Simulation summary

monoclinic InWO4 (space group No. 12) by PET-OMat-S (machine-learned potential) (remark: doubtful: it relaxed to a cell whose proportions differ from the given one's by over 8%) => V/N 12.7 Å³ per atom
monoclinic Ga6InN4Sb3 (space group No. 8) by DFT (r2SCAN) => V/N 18.2 Å³ per atom
orthorhombic Ru2Mn2YLaP4 (space group No. 21) by HSE03 => V/N 15.5 Å³ per atom
cubic InIrTiMg (space group No. 216) by DFT (r2SCAN) => V/N 16.6 Å³ per atom
orthorhombic sulfur dioxide (space group No. 19), at 8 GPa by HSE06+D3(BJ) => V/N 12.6 Å³ per atom; vs expt.: SO2 (Aea2) at ambient pressure: volume = 18.45 Å³/atom (143 K, diffraction)
tetragonal Ag2YMg (space group No. 123) by DFT (r2SCAN) => V/N 21.1 Å³ per atom
K2NaRhF6 (space group Fm-3m) by PET-OMAD-S (machine-learned potential) => V/N 14.6 Å³ per atom; vs expt.: volume = 14.62 Å³/atom (diffraction)
hexagonal cadmium telluride, +1% biaxial strain in the (11-20) plane by SevenNet-l3i5 (machine-learned potential) => V/N 36.7 Å³ per atom; vs expt.: unstrained CdTe (F-43m): volume = 34.01 Å³/atom (diffraction)